First-principles data

* tetragonal Y2Ru4Ge3P (P4mm, no. 99): r²SCAN modulus of rigidity (G) 77.9 GPa, elastic modulus (E) 199 GPa, Poisson's ratio ν 0.28, mass density 8.08 g/cm^3, bulk modulus under hydrostatic loading 152 GPa, universal elastic anisotropy index 0.18
* Na3CoO4 (Fmm2): r²SCAN+U shifted to the HSE06 gap RI at 589 nm (along a) 2.54, n (E ∥ b, λ = 589 nm) 2.51, refractive index along the c axis at 589 nm 2.04
* tetragonal Zr2VZn (P4/mmm, no. 123): r²SCAN average QTAIM charge of Zr 0.93 e, average QTAIM charge of V -0.68 e, average QTAIM charge of Zn -1.17 e
* monoclinic LiBa3Pu2O9 (Cm, no. 8): r²SCAN net spin moment with SOC 0.97 μB per formula unit
* BaNi2As2 (C2/c): r²SCAN per-atom electron population of the occupied Ba(5p) states 6.0, Ba 5p-band center vs. E_F (occupied states) -13.55 eV, per-atom electron population of the occupied Ni(3d) states 8.9, Ni 3d-band center vs. E_F (occupied states) -2.10 eV, per-atom electron population of the occupied As(4s) states 1.7, As 4s-band center vs. E_F (occupied states) -11.42 eV
* C24H16N2 (P-1): r²SCAN+rVV10 main component V_zz of the EFG tensor at N -7.77 ×10²¹ V/m², EFG asymmetry parameter η at the N site 0.09, magnitude of C_Q(N) 3.84 MHz, highest zero-field quadrupole resonance frequency of the N nuclei 2.97 MHz
* Rh2TiGe (I4/mmm): r²SCAN perceptual lightness L* 78, color coordinate a* 1, b* (CIELAB color) -2, CIE 1976 a,b chroma 3
* orthorhombic SrAuAl4 (Cmcm, no. 63): r²SCAN formation energy -0.4 eV atom⁻¹
* SrB2S4 (Cc): r²SCAN m_h* at 15° from [101] 1.4 m₀, b-axis hole mass m_h,b 1.6 m₀, m_h* at 10° from [10−1] 4.3 m₀
* HfTaCAs (P63mc): r²SCAN (remark: metallic, and in good metals electrons carry most of the heat) ratio of bulk to shear moduli (K/G) 1.50, speed of longitudinal sound waves 5.61 km s⁻¹, speed of sound (transverse waves) 3.34 km s⁻¹, Debye-averaged speed of sound 3.69 km s⁻¹, Θ_D 447 K, κ_ph,min 1.1 W/mK
* orthorhombic NpZr2F11 (Ibam, no. 72): r²SCAN+U formation energy -4.1 eV atom⁻¹
* monoclinic TlCrO4Br (C2/m, no. 12): r²SCAN average QTAIM atomic volume of Tl 17.0 Å³, average QTAIM atomic volume of Cr 7.4 Å³, average QTAIM atomic volume of Br 34.2 Å³, average QTAIM atomic volume of O 17.5 Å³
* orthorhombic Sr2Mo2N5 (Pmm2, no. 25): r²SCAN reflectivity for light of wavelength 450 nm 32 %, reflectivity for light of wavelength 550 nm 29 %, reflectivity for light of wavelength 633 nm 26 %, reflectivity for light of wavelength 650 nm 27 %
* orthorhombic Y6RhTe2 (Pnma, no. 62): r²SCAN+rVV10 net spin moment with SOC 0.05 μB per formula unit
* tetragonal Ag6InAl (P4/mmm, no. 123): r²SCAN Ag 4d PDOS at E_F (states/eV/Ag atom) 0.047, In 5s PDOS at E_F (states/eV/In atom) 0.089, In 5p PDOS at E_F (states/eV/In atom) 0.54, Al 3p PDOS at E_F (states/eV/Al atom) 0.55
* orthorhombic CsMn2V2O7Cl (Pma2, no. 28): r²SCAN+U per-atom electron population of the occupied O(2p) states 4.9, O 2p-band center vs. VBM (occupied states) -3.66 eV, per-atom electron population of the occupied Cl(3p) states 5.7, Cl 3p-band center vs. VBM (occupied states) -2.82 eV
* Zr4IrAu (P4/mmm): r²SCAN ε_1 at 633 nm 1.7, absorptive part ε_2 of the complex permittivity for 633 nm light 26
* tetragonal Ca2CuZn3Ge4 (P-4m2, no. 115): r²SCAN interband imaginary permittivity ε″ at 3 eV 21, interband imaginary permittivity ε″ at 5 eV 7.7
* orthorhombic Ti6Mo5Ni (Cmmm, no. 65): r²SCAN Ti 3d PDOS at E_F (states/eV/Ti atom) 0.86, Mo 4d PDOS at E_F (states/eV/Mo atom) 1.04, Ni 3d PDOS at E_F (states/eV/Ni atom) 0.25
* CaMg3Pt (P21/m): r²SCAN free-carrier plasma energy without interband screening 4.84 eV, unscreened plasma energy (minimum over polarisation directions) 4.18 eV, lowest plasmon energy ħω_pl 8.90 eV, localised surface plasmon Q factor (−ε_1/ε_2) for 633 nm light 1.4, solar absorptance at zero transmittance 24 %, luminous transmittance T_lum for a 10 nm thin film 38 %
* orthorhombic Cs5NbO4F2 (Amm2, no. 38): r²SCAN+rVV10 CBM effective mass 0.59 m₀
* hexagonal Ni6Sn2P (P-62m, no. 189): r²SCAN hyperbolic window width 0.00 eV, average imaginary part of the interband relative permittivity (800–2500 nm) 34
* CuZnPu2O8 (Cmmm): r²SCAN+U per-atom electron population of the occupied Pu(5f) states 4.7, Pu 5f-band center vs. VBM (occupied states) -1.96 eV, per-atom electron population of the occupied O(2p) states 4.6, O 2p-band center vs. VBM (occupied states) -2.91 eV
* monoclinic Ta2CoIrSn2 (Pm, no. 6): r²SCAN + spin-orbit coupling r2SCAN gap with SOC 1.06 eV
* orthorhombic CuGaTeSe (I212121, no. 24): HSE06 theoretical lowest direct bandgap 1.23 eV, theoretical band gap with SOC 1.05 eV, theoretical minimum vertical band gap in the presence of SOC 1.05 eV [observed: CuGaTeSe (I-42d): band gap 1.4 eV (film, optical transmittance and reflectance), band gap 1.5 eV (film, optical transmittance and reflectance)]
* orthorhombic BaB2Se6 (Cmce, no. 64): r²SCAN per-atom electron population of the occupied Ba(5p) states 6.0, Ba 5p-band center vs. VBM (occupied states) -13.11 eV, per-atom electron population of the occupied B(2p) states 2.3, per-atom electron population of the occupied Se(4p) states 4.3, Se 4p-band center vs. VBM (occupied states) -2.77 eV
* monoclinic Rb2SrCdBr6 (P21/c, no. 14): HSE06 theoretical lowest direct bandgap 4.78 eV, theoretical band gap with SOC 4.54 eV, theoretical minimum vertical band gap in the presence of SOC 4.61 eV
* Sc3MgO (Cmcm): r²SCAN volume-normalized absorption cross section of a small nanosphere in water (400–700 nm) 27 μm²/μm³, volume-normalized absorption cross section of a small nanosphere in water (700–1350 nm) 7.5 μm²/μm³
* monazite lanthanum chromate(V): HSE06 theoretical lowest direct bandgap 2.40 eV
* rhombohedral Rb2RuTe3O12 (R-3m, no. 166): r²SCAN average QTAIM charge of Rb 0.91 e, average QTAIM charge of Ru 2.01 e, average QTAIM charge of Te 3.45 e, average QTAIM charge of O -1.18 e
* orthorhombic rubidium pentafluoroantimonate (Cmcm, no. 63): r²SCAN bulk elastic modulus 24 GPa
* layered LiFeO2 (R-3m): r²SCAN+U per-atom electron population of the occupied Fe(3d) states 5.7, Fe 3d-band center vs. VBM (occupied states) -5.81 eV, per-atom electron population of the occupied O(2p) states 5.2, O 2p-band center vs. VBM (occupied states) -2.81 eV